Simulation summary

| formula | space group | case | method | remark | result | experimental value |
|---|---|---|---|---|---|---|
| CdI2-type hafnium(IV) sulfide | - | - | rev-vdW-DF2 | - | B0 43 GPa | bulk modulus 31.9 GPa |
| ScAsSe2Te | - | nanosheet | PBEsol | doubtful | E_vac − E_VBM 4.54 eV | - |
| Li3Ga | Fm-3m | - | MACE-MPA-0 (machine-learned potential) | - | lowest Γ-point phonon frequency excluding acoustic modes (imaginary reported as negative) 191.3 cm⁻¹ | - |
| NbZrGe2O8 | P-4m2 | at 4.5 GPa | PBEsol | - | lattice parameter a 3.438 angstrom; lattice constant c 10.39 angstrom; density 6.183 g cm⁻³; ⟨dNN⟩ 1.940 angstrom; shortest O nearest-neighbour distance 1.896 angstrom; first-shell O bond distance (max.) 1.992 angstrom | - |
| ordered Hg0.5Zn0.5S | P3m1 | - | PBE0 | - | calculated band gap Eg 2.19 eV | - |
| Hf2N2O | C2/m | - | PBEsol | - | ΔE (vs. C2/c phase) -14.49 meV atom⁻¹ | - |
| Ba2CeRuO6 | Fm-3m | - | SevenNet-0 (machine-learned potential) | - | lowest Γ-point phonon frequency excluding acoustic modes (imaginary reported as negative) 37.48 cm⁻¹ | - |
| AlBN2 | R3m | +1% biaxial strain in the (0001) plane | PBEsol | - | lattice strain perpendicular to the (0001) planes -0.298 % | - |
| AlB3As4 | Amm2 | - | HSE06@PBE | - | calculated band gap Eg 1.03 eV | - |
| diamond-cubic germanium | - | - | PBEsol | - | ⟨dNN⟩ 2.456 angstrom; lattice parameter a 5.673 angstrom; ⟨d⟩ from the Ge site to its 4 NNs 2.456 angstrom | a = 5.65 Å (single crystal, 300 K) |
| L12 FeNi3 | - | +1.5% uniaxial strain along [111] | PBEsol | - | net magnetization 1.19 Bohr magnetons per atom | unstrained FeNi3 (Pm-3m): saturation moment per atom 1.183 μB (magnetic induction) |
| Ti3WIrCu5 | Amm2 | at 8 GPa | PET-MAD-S 1.6 (machine-learned potential) | - | volume per atom 13.1 Å^3/atom | - |
| ordered Mg0.5Zn0.5 | P-6m2 | - | LDA | - | volume per atom 17.0 Å^3/atom | - |
| FePd2PtNi4 | P4mm | - | MACE-MPA-0 (machine-learned potential) | - | lowest Γ-point phonon frequency excluding acoustic modes (imaginary reported as negative) 100.9 cm⁻¹ | - |
| ordered Sn0.5Si4.5C | Cm | -1% uniaxial strain along [010] | PBEsol | - | density of states within about 0.4 eV of the Fermi energy 0.137 states/eV per atom; uniaxial stress σ (positive in tension) -1.416 GPa | - |
| Sr3CdFe2O6 | C2/m | -0.8% biaxial strain in the (100) plane | PET-OMat-S (machine-learned potential) | - | E_strain 1.097 meV atom⁻¹; half-trace of the in-plane stress tensor (compression negative) -1.444 GPa | - |